Calculated properties

α-CdSO4 [Pmn21], -3% uniaxial strain along [001] by PBE -> volume 12.8 Å³ per atom [expt.: unstrained CdSO4 (Pmn21): volume 12.12 Å³/atom (diffraction)]
cobalt nickel silicide (Co3NiSi8) [Cmmm] by PBE -> volume 13.0 Å³ per atom
hafnium zirconium niobium oxide (Hf2ZrNbO8) [Pmm2], (001) in-plane biaxial strain of +0.75% by PBE -> volume 11.3 Å³ per atom
PtSiCSn [P3m1], at 3 GPa by PET-OMat-S (machine-learned potential) -> volume 16.3 Å³ per atom
tantalum tungsten boride (TaWB4) [P-6m2] by PBE -> volume 9.5 Å³ per atom
Ga2NAs [P-4m2] by PBEsol -> volume 16.4 Å³ per atom
ordered AlP0.5As0.5 [P-4m2] by revPBE -> volume 22.5 Å³ per atom
RuCuBC [Amm2] by PET-OMat-S (machine-learned potential) -> volume 9.2 Å³ per atom
ordered Cd0.5Zn0.5O [P3m1] by RPBE -> volume 14.8 Å³ per atom
zirconium molybdenum silicide (ZrMoSi4) [Cmme] by PBEsol -> volume 14.7 Å³ per atom
Al5BN3Sb3 [Cm], at 3 GPa by PET-OMat-S (machine-learned potential) -> volume 16.2 Å³ per atom
Nb2Se3 [P21/m], +1.2% uniaxial strain along [100] by PBE -> volume 20.7 Å³ per atom [expt.: unstrained Nb2Se3 (P21/m): volume 20.02 Å³/atom (diffraction)]
iron nickel telluride (FeNiTe2) [P-3m1] by PBEsol -> volume 17.1 Å³ per atom
B2NP [P3m1], +1% uniaxial strain along [0001] by PBEsol -> volume 8.8 Å³ per atom
Co-Al compound CoAl [R-3m], uniaxial [11-20] strain of -1.5% by PBEsol -> volume 11.9 Å³ per atom
potassium barium silicide (K2BaSi4) [Ima2] by PBE -> volume 30.9 Å³ per atom
Cd3S2Se [P3m1] by PBEsol -> volume 25.7 Å³ per atom
barium strontium hafnium sulfide (BaSrHf2S6) [P-6m2] by PBE -> volume 25.1 Å³ per atom
lithium niobium oxide (LiNbO3) [C2/m] by PBEsol -> volume 11.9 Å³ per atom [expt.: LiNbO3 (R3c): volume 10.55 Å³/atom (diffraction)]
CeRuPO [P4/nmm], at 20 GPa by LDA -> volume 13.6 Å³ per atom
lead bismuth tantalum oxide (Pb2BiTaO6) [P4/mmm] by PBE -> volume 15.6 Å³ per atom
Sn-Cu compound Sn2Cu [Fm-3m] by PBE -> volume 23.1 Å³ per atom
perovskite CaMnO3 [Pnma], magnetic moments reversed on every other (010) plane by PBE -> volume 10.6 Å³ per atom
tantalum carbide (TaC) [P6_3/mmc], at 10 GPa by r2SCAN -> volume 11.4 Å³ per atom [expt.: TaC (Fm-3m) at ambient pressure: volume 11.04 Å³/atom (diffraction)]